In the lab, HIO3 (P212121) shows a volume of 12.29 Å³/atom (diffraction). At the HSE06+D3 level, alpha-HIO3 shows a volume per atom of 12.2 Å³/atom.
At the r²SCAN level, the calcium nickel arsenide Ca3Ni4As4 (Immm, #71) shows a volumetric mass density of 5.59 g cm⁻³, a formation energy ΔEcp relative to the most competing phases of 2 meV per atom, a cohesive energy of 4.13 eV/atom and an electronic DOS g(EF) of 0.53 per eV per atom.
According to r²SCAN, InSiSe3 (R-3) has an optical dielectric constant of 7.64.
According to r²SCAN, the (11-20) surface plane of Sr3Au2 intermetallic (R-3, #148) has a work function of 2.57 eV.
According to r²SCAN's bands fitted to HSE06's (with spin-orbit coupling), chalcopyrite ZnGeP2 (I-42d) has a HSE06 band gap of the underlying bands, including spin–orbit coupling of 1.86 eV.
At the harmonic phonons in HSE06 (as a correction to r²SCAN's) level, ordered Mg0.2Zn0.8O (C2/m, #12) (element: O) shows a lowest HSE06 optical phonon frequency at Γ (negative if imaginary) of 128 cm⁻¹, a maximum HSE06 phonon frequency at Γ (no NAC) of 540 cm⁻¹, a lowest phonon frequency at cell-doubling wavevectors (HSE06, negative if imaginary) of 85 cm⁻¹, a largest imaginary phonon frequency (HSE06, given as negative, 0 if none) of 0 cm⁻¹, a maximum phonon frequency (HSE06) of 597 cm⁻¹ and a first moment of the normalized HSE06 phonon DOS of 297 cm⁻¹.
At the HSE06 level, K2 N2 Si1 (Ibam, #72) shows a calculated smallest direct band-gap energy Eg,dir of 3.52 eV.
According to r²SCAN+U, Br1 Fe1 O1 (Pmmn, #59) has a ΔEf of -1.23 eV/atom.